With HSE06+D3, we obtain for ZnAt$_{2}$ (P4$_{2}$/nmc) a calculated bandgap of 2.25 eV. Calculations on MgTeO$_{4}$ (I$\bar{4}$) (fixed MgSeO$_{4}$ cell) with SCAN yield a calculated bandgap of 3.79 eV. Calculations on KTlSe$_{3}$ (Cmc2$_{1}$) with B1WC yield a calculated bandgap of 1.08 eV. With DFT (r2SCAN), we obtain for Ta$_{5}$V (P4/mmm) (+1.5% uniaxial strain parallel to [110]) a calculated bandgap of 0.00 eV. Calculations on Ti$_{3}$Ni$_{2}$In (P4/mmm) with HISS yield a calculated bandgap of 0.00 eV. Calculations on HfGeO4 (I41/a) (+1.2% uniaxial strain along [100]) with optB86b-vdW yield a calculated bandgap of 4.27 eV. Calculations on CaCu (Cmcm) (fixed CaAu cell) with r²SCAN-L yield a calculated bandgap of 0.00 eV. With hybrid DFT (HSE06), we obtain for Cs$_{3}$F$_{2}$Br (P$\bar{3}$m1) ((10$\bar{1}$0) plane strained biaxially by -1.5%) a calculated bandgap of 5.48 eV. Calculations on Sr$_{4}$SbAs (Cmcm) with LDA (VWN) yield a calculated bandgap of 0.00 eV. With GW (G₀W₀@HSE06), we obtain for elpasolite cesium lithium lanthanum chloride a calculated bandgap of 8.14 eV. With hybrid DFT (HSE06), we obtain for MgAl2O4 spinel (Fd-3m) (-2% biaxial strain in the (110) plane) a calculated bandgap of 7.34 eV. With HSE06+D3, we obtain for SO$_{2}$ (sulfurous anhydride) (P2$_{1}$2$_{1}$2$_{1}$) (+3% shear, axes [001] and [010]) a calculated bandgap of 4.49 eV. Calculations on YGa$_{4}$AlN$_{6}$ (P3m1) with hybrid DFT (HSE06) yield a calculated bandgap of 3.04 eV. With hybrid DFT (HSE06), we obtain for Mg$_{2}$STe (P3m1) a calculated bandgap of 2.37 eV. As measured, unstrained MgO (Fm-3m) has a band gap of 7.7 eV (approximate). With PBE0, we obtain for rock-salt magnesium monoxide (ε = +1.6% along [110], all other strain components zero) a calculated bandgap of 7.01 eV. With TASK, we obtain for YAl$_{3}$C$_{3}$ (P6$_{3}$/mmc) a calculated bandgap of 0.50 eV. As measured, SiSe2 (phase not stated) has a band gap of 2.4 eV. Calculations on SiSe$_{2}$ (silicon(IV) selenide) (P4$_{1}$2$_{1}$2) with DFT (r2SCAN) yield a calculated bandgap of 0.00 eV. Calculations on InAlMo$_{2}$O$_{8}$ (P$\bar{3}$m1) (under biaxial strain of +1% in the (0001) plane, other dimensions fixed) with DD-r²SCANH yield a calculated bandgap of 5.31 eV. Calculations on PNO (Cc) ((001) plane strained biaxially by -1.5%) with hybrid DFT (HSE06) yield a calculated bandgap of 6.76 eV. Experiment gives BiS2 (monoclinic high-pressure phase, C2/m) a band gap of 1.1 eV (powder, UV-Vis-NIR spectroscopy). Calculations on BiS2 (C2/c) with AM05 yield a calculated bandgap of 0.55 eV. With hybrid DFT (HSE06), we obtain for SrPd$_{2}$In (P6$_{3}$/mmc) (-0.5% uniaxial strain parallel to [11$\bar{2}$0]) a calculated bandgap of 0.00 eV. With hybrid DFT (HSE06), we obtain for Na$_{2}$SrSbH (P4/mmm) a calculated bandgap of 0.85 eV. With hybrid DFT (HSE06), we obtain for BaZrAsPO$_{8}$ (Cm) ((001) plane strained biaxially by -2.4%) a calculated bandgap of 5.99 eV. With optB88-vdW, we obtain for BaScSiF (P4/nmm) ((100) plane strained biaxially by +0.75%) a calculated bandgap of 0.56 eV. With hybrid DFT (HSE06), we obtain for RbAu$_{3}$Si (R3m) ((11$\bar{2}$0) plane strained biaxially by +1%) a calculated bandgap of 0.26 eV. With hybrid DFT (HSE06), we obtain for CsGeO6I (P312) a calculated bandgap of 4.67 eV. Calculations on CaB2C2 (I4/mcm) with mTASK yield a calculated bandgap of 1.16 eV. Calculations on Ba$_{2}$Cu (Amm2) with DFT (LDA) yield a calculated bandgap of 0.00 eV. With hybrid DFT (HSE06), we obtain for Hf$_{2}$Ir$_{2}$BiSb (P$\bar{4}$m2) a calculated bandgap of 0.87 eV. With rVV10, we obtain for Zr2TiTe6 (C2/m) a calculated bandgap of 0.00 eV. Calculations on CsInTe (P3m1) with r²SCAN0 yield a calculated bandgap of 2.28 eV. With WC, we obtain for InAl$_{2}$GaBAs$_{5}$ (Cm) ((001) plane strained biaxially by +2%) a calculated bandgap of 0.63 eV.